Calculated properties

Measurements on unstrained Zr3O (R-3c) find a volume of 17.83 Å³/atom (diffraction). With DFT (r2SCAN), we obtain for Zr₃O [R3̄c, rhombohedral] (+1.5% strain applied along the [112̄0] axis) an average volume per atom of 18.1 A^3/atom.
As measured, FeCo (Pm-3m) has a volume of 11.66 Å³/atom (diffraction). With DFT (PBEsol), we obtain for FeCo [Cmme, orthorhombic] an average volume per atom of 10.9 A^3/atom.
With hybrid DFT (HSE06), we obtain for SnTe3 [P4/nmm] an average volume per atom of 31.7 A^3/atom.
With MACE-MPA-0 (machine-learned potential), we obtain for Ru₇NiV₂Si₆ [Fmm2, orthorhombic] an average volume per atom of 12.7 A^3/atom.
With PBEsol+D3(BJ), we obtain for La₂Cs₂TeSe₃ [P3m1, trigonal] an average volume per atom of 34.9 A^3/atom.
Calculations on In₃RbI₄ [Cmmm, orthorhombic] with DFT (PBEsol) yield an average volume per atom of 41.8 A^3/atom.
With r²SCAN+rVV10, we obtain for VMnIrAu [Pmmm] (remark: doubtful) an average volume per atom of 14.5 A^3/atom.
As measured, C9H8BrNO2 (P-1) has a volume of 11.08 Å³/atom (296 K, diffraction). With r²SCAN+D4, we obtain for C₉H₈BrNO₂ [P1̄, triclinic] an average volume per atom of 10.3 A^3/atom.